| formula | symmetry | case | theory | remark | result | observed |
|---|---|---|---|---|---|---|
| (110) CoSbS surface | P213 | CoSbS-terminated, with Co beneath, from the bulk band edges | DFT-r2SCAN | - | ionization potential 5.46 eV | - |
| CeMnSi2 | Cmcm | (010) surface, ending in Si over Ce | DFT-r2SCAN | - | surface energy σ 1.45 J/m2 | - |
| dolerophanite (Cu2O5S) | - | (10-1) facet, O-terminated, with O and Cu beneath, from the bulk band edges | DFT-HSE06 | - | ionization potential 8.46 eV | - |
| Ba2CaAg2 | P4/mbm | neutral Ag vacancy, Ag-rich | DFT-r2SCAN | - | unrelaxed defect formation energy 0.77 eV; ΔM_net 0.0 μ_B | - |
| ZnIrF6 | R-3 | (01-12) surface, ending in F over 2 F, from the bulk band edges | DFT-HSE06 | - | ionization potential 9.43 eV | - |
| Ag2SiO3 | P212121 | (010) surface, ending in Ag over O and AgSi, from the bulk band edges | DFT-r2SCAN | - | ionization potential 6.12 eV | - |
| Ba2Cu3O4Cl2 | I4/mmm | (001) surface, ending in half a plane of Cl over Ba | DFT-r2SCAN | - | surface energy σ 0.43 J/m2 | - |
| triclinic RuP4 | - | point defect V_Ru, site 2i at 0.06 0.63 0.33 | DFT-HSE06 | further charges may be stable | (1−/2−) CTL above the VBM 1.11 eV; (1−/2−) CTL below the CBM 0.81 eV | - |
| (001) MnZn3Se4 surface | I-42m | terminated by a half-occupied layer of Zn, with 2 Se beneath | DFT-r2SCAN | - | vertical relaxation of surface zinc (negative towards the centre of the slab) -1.25 Å | - |
| Ba5Sb4 | Cmce | point defect O_Sb, site 8d at 0.2 0 0, in the growth that favours it most | r2SCAN+rVV10 with HSE06 band edges | - | defect formation energy E^f for a mid-gap Fermi level 1.82 eV | - |
| ordered SnSe0.5S0.5 | P21/m | - | r2SCAN+rVV10 | - | computed Eg (1L) 1.57 eV; computed minimum vertical band gap of the free-standing layer 1.83 eV; computed monolayer bandgap with SOC 1.46 eV | - |
| alpha-Al2O3 | - | (Ca_Al + Ga_Al) complex | PBE0 | - | (2+/1+) CTL above the VBM 0.70 eV; (1+/0) CTL above the VBM 1.00 eV; (0/1−) CTL above the VBM 1.42 eV | - |
| (10-10) ordered Mg0.5Hg0.5Se surface | P3m1 | HgSe-terminated, with MgSe beneath, from the bulk band edges | DFT-HSE06 | - | EA 5.10 eV | - |
| Ge3As2P | C2/m | - | r2SCAN+rVV10 | - | monolayer thickness excluding van der Waals radii 4.82 Å; interlayer spacing in the crystal 6.73 Å; minimum interatomic separation between neighbouring layers 3.50 Å | - |
| Mg3TeO6 | R-3 | Mg on Te's site, site 3a at 0 0 0 | DFT-HSE06 | - | (3−/4−) CTL above the VBM 3.78 eV; (3−/4−) CTL below the CBM 1.32 eV | - |
| 2H-SnS2 | - | point defect Sn_i | DFT-HSE06 | further charges may be stable | (4+/2+) CTL above the VBM 1.05 eV; (4+/2+) CTL below the CBM 1.27 eV; (2+/0) CTL above the VBM 2.00 eV; (2+/0) CTL below the CBM 0.32 eV | - |
| (10-2) Tutton salt Rb2Ni(SeO4)2·6H2O surface | - | terminated by a half-occupied layer of H, with a half-occupied layer of H and H beneath, from the bulk band edges | DFT-HSE06 | - | EA 1.70 eV | - |
| (010) SrVO6P surface | P21/c | O-terminated, with Sr, O and O beneath, from the bulk band edges | DFT-r2SCAN | - | EA 4.15 eV | - |
| monoclinic HfO2 | P21/c | C on O's site next to Sr on Hf's site | DFT-HSE06 | the host may rearrange around C_O–Sr_Hf(+1) | (2+/1+) CTL above the VBM 3.23 eV; (2+/1+) CTL below the CBM 2.45 eV; (1+/1−) CTL above the VBM 3.31 eV; (1+/1−) CTL below the CBM 2.37 eV | - |
| (0001) Ge2As2Te5 surface | P-3m1 | Te-terminated, with As beneath, from the bulk band edges | r2SCAN+rVV10 | - | ionization potential 4.59 eV | - |
| yttrium gallium garnet (Ga5Y3O12) | - | point defect Mg_Ga, site 16a at 0 0 0 | DFT-HSE06 | further charges may be stable | (0/1−) CTL above the VBM 0.70 eV; (0/1−) CTL below the CBM 4.65 eV | - |
| Ni3P | I-4 | - | DFT-r2SCAN | - | distance between the nearest nickel and phosphorus atoms 2.19 Å | - |
| ordered Mg0.75Zn0.25O | Pmmm | point defect Al_Mg, site 1a at 0 0 0 | DFT-HSE06 | - | (1+/0) CTL above the VBM 4.85 eV; (1+/0) CTL below the CBM 0.03 eV | - |
| rhombohedral BiI3 | R-3 | Se on I's site | DFT-HSE06 | further charges may be stable | (3+/0) CTL above the VBM 0.66 eV; (3+/0) CTL below the CBM 2.42 eV; (0/1−) CTL above the VBM 0.73 eV; (0/1−) CTL below the CBM 2.35 eV | - |
| (0001) Al3Hf5N surface | P63/mcm | Hf2N-terminated, with Hf3Al3 beneath | DFT-r2SCAN | - | WF 3.05 eV | - |
| VZn2BiO6 | P-1 | point defect v_V | r2SCAN with HSE06 band edges | - | (0/1−) CTL above the VBM 1.96 eV; (0/1−) CTL below the CBM 2.09 eV; (1−/2−) CTL above the VBM 1.96 eV; (1−/2−) CTL below the CBM 2.08 eV | - |
| (111) Ti3CO2 surface | Fddd | TiO-terminated, with O beneath | DFT-r2SCAN | - | surface energy σ 1.84 J/m2 | - |
| (010) W2VAlO8 surface | P2/c | terminated by 4 O, with AlV beneath | r2SCAN+U | - | occupied surface-state level above the bulk VBM 0.17 eV; surface LUMO depth below the bulk conduction band minimum 0.30 eV; isotropic part of the surface stress tensor (positive for tension) 1.3 N/m | - |
| 9R-BaRuO3 | R-3m | - | DFT-r2SCAN | - | net magnetic moment μ 0.13 Bohr magnetons per atom | BaRuO3 (3C cubic perovskite, Pm-3m): saturation moment per atom 0.16 μB |
| (10-10) Fe4SrBaO8 surface | P-31m | Fe2O3-terminated, with Fe2O3 beneath, from the bulk band edges | r2SCAN+U | - | ionization potential 7.37 eV | - |
| rutile SnO2 | P42/mnm | point defect V_Sn, in the growth that favours it most | r2SCAN with HSE06 band edges | - | defect formation energy E^f for a mid-gap Fermi level 9.00 eV | - |
| CdCu2GeTeSe3 | Cm | point defect Sb_Ge, in the growth that favours it most | r2SCAN+rVV10 with HSE06 band edges | - | defect formation energy E^f for a mid-gap Fermi level 1.06 eV | - |